DFT results

According to vdW-DF-cx, AuIn2Sn in P-6m2 (in the AuAg2Sn lattice) has a DOS within ~0.2 eV of EF of 0.352 states/eV per atom.
According to LDA, TaNb2N3 in P-6m2 has a DOS within ~0.2 eV of EF of 0.099 states/eV per atom.
According to GGA-PBEsol, TaW2Mo in Pmmm has a DOS within ~0.2 eV of EF of 0.399 states/eV per atom, an average vF of 7.678 10⁵ m/s, a VRH shear modulus G of 128.4 GPa, an E_Hill of 335.1 GPa, a VRH Poisson's ratio of 0.305 and a polycrystalline P-wave velocity of 5.232 km/s.
According to GGA-PBEsol, MgLa in Pm-3m (on the lattice of MgY) has a DOS within ~0.2 eV of EF of 0.897 states/eV per atom, an average vF of 4.436 10⁵ m/s, a Drude plasma energy ħω_p averaged over directions of 4.563 eV and a ρ × λ (directional average) of 11.87 10⁻¹⁶ Ω m².
At the PW91 level, CuAl3 in I4/mmm shows a DOS within ~0.2 eV of EF of 0.341 states/eV per atom and an average vF of 12.38 10⁵ m/s.
At the LAK level, tetragonal ZrH2 shows a DOS within ~0.2 eV of EF of 0.213 states/eV per atom.
According to r²SCAN, TiWN in P3m1 has a DOS within ~0.2 eV of EF of 0.415 states/eV per atom, an average vF of 5.466 10⁵ m/s, a VRH shear modulus G of 139.8 GPa, an E_Hill of 358.8 GPa, an elastic stiffness c11 of 487.2 GPa and an elastic stiffness c12 of 131.3 GPa.
According to vdW-DF, TaAl in P4/mmm has a DOS within ~0.2 eV of EF of 0.373 states/eV per atom and an average vF of 5.247 10⁵ m/s.
At the PW91 level, IrSn2 in Fm-3m shows a DOS within ~0.2 eV of EF of 0.468 states/eV per atom.
At the GGA-PBEsol level, MoC2 in P6/mmm (in the MoB2 lattice) shows a DOS within ~0.2 eV of EF of 0.678 states/eV per atom, an average vF of 6.064 10⁵ m/s, a Drude plasma energy ħω_p averaged over directions of 10.33 eV, an in-plane Drude plasma frequency of 10.64 eV, a Drude plasma energy ħω_p along the c axis of 9.663 eV and a ρ × λ (directional average) of 3.477 10⁻¹⁶ Ω m².
According to optB88-vdW, LuPt3 in Pm-3m (in the ScPt3 lattice) has a DOS within ~0.2 eV of EF of 0.675 states/eV per atom and an average vF of 4.029 10⁵ m/s.
According to r²SCAN, TiIn2 in I4/mmm (remark: doubtful) has a DOS within ~0.2 eV of EF of 0.414 states/eV per atom.
At the GGA-PBEsol level, L12 PtCu3 (3 GPa) (remark: doubtful) shows a DOS within ~0.2 eV of EF of 0.475 states/eV per atom and an average vF of 5.087 10⁵ m/s.
At the GGA-PBEsol level, NiAs-type PdTe shows a DOS within ~0.2 eV of EF of 0.472 states/eV per atom, an average vF of 6.005 10⁵ m/s, a Drude plasma energy ħω_p averaged over directions of 5.912 eV, a Drude plasma energy ħω_p along the c axis of 6.826 eV, a ρ × λ (directional average) of 9.454 10⁻¹⁶ Ω m² and a (ρλ)_ab of 11.82 10⁻¹⁶ Ω m².
At the r²SCAN level, Mo2N in P42/mnm (on the lattice of Ti2N) shows a DOS within ~0.2 eV of EF of 0.608 states/eV per atom.
At the PBE+rVV10L level, fluorite-type CoSi2 shows a DOS within ~0.2 eV of EF of 0.348 states/eV per atom and an average vF of 7.418 10⁵ m/s.
According to LDA, TiAgGa2 in P4/mmm has a DOS within ~0.2 eV of EF of 0.430 states/eV per atom and an average vF of 4.892 10⁵ m/s.
At the GFN1-xTB (tight binding) level, alpha-Ge shows a DOS within ~0.2 eV of EF of 0.022 states/eV per atom.
According to GGA-PBEsol, YB2 in P6/mmm (in the ScB2 lattice) has a DOS within ~0.2 eV of EF of 0.410 states/eV per atom and an average vF of 5.363 10⁵ m/s.
At the rev-vdW-DF2 level, ZrRuNb2N4 in P-6m2 (in the ZrTaNb2N4 lattice) (remark: doubtful) shows a DOS within ~0.2 eV of EF of 0.505 states/eV per atom.
At the GGA-PBE level, BaSi in Cmcm shows a DOS within ~0.2 eV of EF of 0.317 states/eV per atom.
According to PBE+SOC, fcc Ag (applied [001]–[110] shear of +1.5%) (remark: doubtful) has a DOS within ~0.2 eV of EF of 0.271 states/eV per atom and a strain energy of 0.241 meV atom⁻¹.
According to GGA-PBE, tetragonal Pt2Si (uniaxial strain ε = +2.25% along [100]) has a DOS within ~0.2 eV of EF of 0.271 states/eV per atom, an average vF of 9.842 10⁵ m/s, a strain energy of 3.832 meV atom⁻¹ and a uniaxial stress (tension positive) of 3.330 GPa.
At the GGA-PBEsol level, CdAuSn in P63/mmc (remark: doubtful) shows a DOS within ~0.2 eV of EF of 0.348 states/eV per atom.
According to GGA-PBE, TaNbSi2 in Fm-3m has a DOS within ~0.2 eV of EF of 0.796 states/eV per atom and an average vF of 4.703 10⁵ m/s.
According to r²SCAN, LaPd2 in P6/mmm (in the LaCu2 lattice) has a DOS within ~0.2 eV of EF of 0.634 states/eV per atom, an average vF of 4.098 10⁵ m/s, a Drude plasma energy ħω_p averaged over directions of 3.991 eV, an in-plane Drude plasma frequency of 4.048 eV, a Drude plasma energy ħω_p along the c axis of 3.875 eV and a ρ × λ (directional average) of 14.13 10⁻¹⁶ Ω m².
According to r²SCAN, face-centered cubic Ti (8 GPa) has a DOS within ~0.2 eV of EF of 1.457 states/eV per atom, an average vF of 3.816 10⁵ m/s, a Drude plasma energy ħω_p averaged over directions of 6.120 eV and a ρ × λ (directional average) of 5.458 10⁻¹⁶ Ω m². As measured, Ti (P63/mmc) at ambient pressure has a plasma energy of 2.52 eV (Drude fit by eye to infrared optical constants).
At the GGA-PBEsol level, Pd2CuSb in P3m1 shows a DOS within ~0.2 eV of EF of 0.455 states/eV per atom, an average vF of 5.219 10⁵ m/s, a Drude plasma energy ħω_p averaged over directions of 5.217 eV, an in-plane Drude plasma frequency of 5.638 eV, a Drude plasma energy ħω_p along the c axis of 4.250 eV and a ρ × λ (directional average) of 12.05 10⁻¹⁶ Ω m².
According to LDA, L21 YAg2In has a DOS within ~0.2 eV of EF of 0.331 states/eV per atom and an average vF of 7.411 10⁵ m/s.
According to GGA-PBE, CsCl-type ScCu has a DOS within ~0.2 eV of EF of 0.703 states/eV per atom, an average vF of 4.794 10⁵ m/s, a VRH shear modulus G of 41.04 GPa, an E_Hill of 106.5 GPa, an elastic stiffness c11 of 131.6 GPa and an elastic stiffness c12 of 65.96 GPa.
According to LDA, CsCl-type CuPd (remark: doubtful) has a DOS within ~0.2 eV of EF of 0.703 states/eV per atom.
At the LDA level, fluorite-type LuH2 in Fm-3m shows a DOS within ~0.2 eV of EF of 0.193 states/eV per atom, an average vF of 7.104 10⁵ m/s, a Drude plasma energy ħω_p averaged over directions of 5.136 eV and a ρ × λ (directional average) of 13.54 10⁻¹⁶ Ω m².